a learned potential, Reuss's bound at 300 K, on a structure that the potential relaxed and DFT didn't predicts that Co2FeGe in Fm-3m, #225 has a Reuss bulk modulus at 300 K by a learned potential of 185.6 GPa.

r2SCAN predicts that TiSnO4 in Cmmm, #65 has a bulk modulus of 221 GPa.

r2SCAN predicts that TlSbO2 in Pbcm, #57 has a calculated least direct gap of 1.85 eV.

r2SCAN gives SrPbLuTaO6(110) surface in P21, #4 a surface energy of 1.1 J/m2.

r²SCANh gives chalcopyrite zinc germanium arsenide a calculated band gap of 1.1 eV. Experiment gives it a band gap of 1.15 eV.

r²SCAN, from the optical spectrum gives MgTi3N4 in Cmmm a plasma energy of the free electrons of 5.10 eV.

revTPSS predicts that Ca4Tm2Pb2CO in P4/mmm (remark: 4f moments left out) has a magnetic moment of 0.0 μB/atom.

HSE06 predicts that In7Sb3Te6 in F222 (remark: with a line 94% as strong at 182 cm⁻¹) has a strongest infrared line in HSE06 of 145 cm⁻¹.